First-principles data

Formula	Space group	System	Method	V/N [A^3/atom]	observed
cubic perovskite SrTiO3	-	relaxed from Pm-3m	rigid-ion Morse (force field)	12.1	volume = 11.85 Å³/atom (diffraction)
SiSeH2	P4/mmm	-	PBE	13.9	-
Rb2WCl6	Fm-3m	-	r²SCAN	27.4	volume = 27.42 Å³/atom (293 K, diffraction)
Pb3Zr2HfO9	Pm	-	PBEsol	14.3	-
HfTa2CN2	P-3m1	-	PBEsol	10.9	-
B2 PdLi	-	biaxial ε_∥ = +2%, (001) plane	PBEsol	13.1	unstrained PdLi (Pm-3m): volume = 13.19 Å³/atom (diffraction)
Ca3PbF8	Cmmm	-3% biaxial strain in the (001) plane	PET-MAD-S 1.6 (machine-learned potential)	14.0	-
Na4SnO3	Cc	biaxial ε_∥ = -1.6%, (100) plane	PBEsol	16.3	-
cubic PbZrO3	Pm-3m	started as Pm-3m	PBEsol	14.2	PbZrO3 (Pbam): volume = 14.27 Å³/atom (100 K, diffraction)
BiSb3Se6	R3m	-	revPBE+D3	28.2	-
zinc-blende TiC	F-43m	-	vdW-DF-C09	13.0	TiC (Fm-3m): volume = 10.13 Å³/atom (diffraction)
ordered Sn0.125Si0.375Ge0.5	R3m	-	GFN1-xTB (tight binding)	24.2	-
Ti6NbN7	R-3m	-0.75% strain applied along the [0001] axis	PBE	9.7	-
Cs2InCuO2	C2/m	-	PBE	33.0	-
ZrTaSi4	F222	+1% strain applied along the [001] axis	PBE	15.7	-
zinc-blende BP	-	biaxial ε_∥ = -4.5%, (111) plane	PBE	10.8	unstrained BP (F-43m): volume = 11.68 Å³/atom (diffraction)